Simulation summary

InAlCO [P63mc] by GW (G₀W₀@PBE) => calculated smallest direct gap 1.071 eV
ε-VPO5 [Cc] by PBEsol => calculated smallest direct gap 1.718 eV
ordered PbHf0.5Zr0.5O3 [P4/mmm], on the lattice of Pb2HfTiO6 by LDA => calculated smallest direct gap 2.297 eV
wurtzite indium phosphide [P63mc] by GW (G₀W₀@PBE) => calculated smallest direct gap 1.066 eV; vs lab value: InP (P63mc): band gap 1.42 eV (nanostructure, 300 K, photoluminescence)
hexagonal lithium iodate by HSE06 => calculated smallest direct gap 4.936 eV
ordered In0.5Ga0.5P0.5Sb0.5 [Pmm2], +1% biaxial strain in the (001) plane by B3PW91 (remark: doubtful: the run may have ended in a false, metastable or unconverged electronic or spin state) => calculated smallest direct gap 0.273 eV
ZrHf3O8 [C222], -1% biaxial strain in the (010) plane by PBEsol => calculated smallest direct gap 4.418 eV
NaAg2SbS4 [I-42m] by HSE06@PBE => calculated smallest direct gap 1.647 eV
cubic strontium titanate [Pm-3m], -0.8% uniaxial strain along [110] by r²SCAN+rVV10 => calculated smallest direct gap 2.612 eV; vs lab value: unstrained SrTiO3 (Pm-3m): smallest direct gap 3.85 eV (spectroscopic ellipsometry at room temperature)
ordered Ba0.5Sr0.5HfO3 [P4/mmm] by PBE0@PBE => calculated smallest direct gap 6.404 eV
paraelectric lithium niobate [R-3c], +0.5% biaxial strain in the (0001) plane by HSE06@PBE => calculated smallest direct gap 4.507 eV; vs lab value: unstrained LiNbO3 (R3c): smallest direct gap 3.9 eV (single crystal, 298 K, direct transition)
bismuth titanate [C2/m], at 4 GPa by optB88-vdW => calculated smallest direct gap 2.553 eV